Simulation summary

1. PdPt4Zr [Cmcm, orthorhombic]: DFT-r2SCAN volume 16 Å³ per atom
2. ordered Fr2PdSb0.5As0.5 [Amm2, orthorhombic]: DFT-PBEsol volume 39 Å³ per atom
3. Al3RhTi4 [P1, triclinic]: HSE03 volume 16 Å³ per atom
4. AgAu3Sb4Te4 [Cm]: DFT-HSE06 (remark: doubtful: it relaxed to a cell whose proportions differ from the given one's by over 8%) volume 29 Å³ per atom
5. ordered Sn0.5Ge0.5Se0.5Te0.5 [Pm, monoclinic]: r²SCAN+rVV10 volume 28 Å³ per atom
6. Al3Au4 [I4/mmm, tetragonal]: DFT-PBEsol volume 16 Å³ per atom
7. Ca4PtAu [P4/mmm]: PET-OMat-S (machine-learned potential) volume 30 Å³ per atom
8. Fr2AgAuCl6 [I4/mmm]: DFT-HSE06 volume 33 Å³ per atom
9. Cu4YP2 [P42/mnm, tetragonal]: DFT-PBEsol volume 14 Å³ per atom
10. SbRh3 [Pm-3m, cubic]: DFT-PBEsol volume 15 Å³ per atom
11. wurtzite GaN [P63mc]: DFT-r2SCAN volume 11 Å³ per atom [expt.: volume = 11.52 Å³/atom (diffraction)]
12. chalcopyrite CdSiSb2: DFT-PBEsol volume 30 Å³ per atom
13. KCuS [Cmcm]: PET-MAD-S 1.6+D3(BJ) (machine-learned potential) volume 21 Å³ per atom
14. ordered CdS0.2Te0.6Se0.2 [Cm, monoclinic]: DFT-PBEsol volume 25 Å³ per atom
15. InPt2Ba [P63/mmc, hexagonal]: DFT-r2SCAN volume 26 Å³ per atom
16. CaAg2SnS4 [I-42m]: DFT-PBEsol volume 25 Å³ per atom
17. ordered W0.75Mo0.25N [Pmn21, orthorhombic]: PET-OMat-S (machine-learned potential) volume 10 Å³ per atom
18. ordered Ba0.5Sr0.25Ca0.25Te [P2/m, monoclinic]: DFT-PBEsol volume 38 Å³ per atom
19. Pb5InCu4Ti6 [Amm2, orthorhombic]: DFT-r2SCAN volume 19 Å³ per atom
20. ordered MgGeP0.5As1.5 [C2, monoclinic]: PBEsol+D3 volume 24 Å³ per atom
21. Sn2Hg2AgCu3S4Se4 [P1, triclinic]: DFT-r2SCAN volume 24 Å³ per atom
22. HgAgRbSe2 [I-4m2, tetragonal]: DFT-PBEsol volume 27 Å³ per atom
23. ordered Cd0.4Zn0.6S0.8Se0.2 [Imm2, orthorhombic]: PET-OMat-S (machine-learned potential) volume 23 Å³ per atom
24. ordered La4SbTe2Se0.5S0.5 [C2/m, monoclinic]: DFT-r2SCAN volume 33 Å³ per atom